First-principles data

orthorhombic Ti₃VO₈ (Immm, no. 71) by DFT-r2SCAN => net spin moment 0.08 μ_B/atom
monoclinic Co₄PdMn (Cm, no. 8) by DFT-HSE06 => net spin moment 1.93 μ_B/atom
NiIn2AlO6 (R3) by PBEsol+SOC => net spin moment 0.10 μ_B/atom
TiV2CrN4 (Cmmm) by DFT-r2SCAN => net spin moment 0.71 μ_B/atom
chi-WCo₃ by optB86b-vdW => net spin moment 0.18 μ_B/atom
tetragonal TiCoCu (I4mm, no. 107) by mBEEF => net spin moment 0.24 μ_B/atom
MnB4 (Pnnm), +2.25% uniaxial strain along [100], other dimensions held by DFT-r2SCAN => net spin moment 0.13 μ_B/atom
tetragonal GdPd₂Si₂ (I4/mmm, no. 139) by DFT-r2SCAN => net spin moment 1.43 μ_B/atom
tetragonal FeCo₂Ge (P4/mmm, no. 123), biaxial ε_∥ = +1.6%, (001) plane by PBEsol+SOC => net spin moment 1.33 μ_B/atom; vs experimental value: unstrained FeCo2Ge (full-Heusler, Fm-3m): saturation moment per atom 1.385 μB
tetragonal Tl₂MnSiS₄ (I4̄2m, no. 121), same cell size and shape as Tl₂MnSiSe₄ by DFT-HSE06 => net spin moment 0.00 μ_B/atom
CrFe2Ni5 (I4/mmm), -3% biaxial strain in the (001) plane, other dimensions held by optB86b-vdW (remark: doubtful) => net spin moment 0.62 μ_B/atom
BaPbUCoO6 (I-4m2) by PBEsol+U (remark: doubtful: the run may have ended in a false, metastable or unconverged electronic or spin state) => net spin moment 0.50 μ_B/atom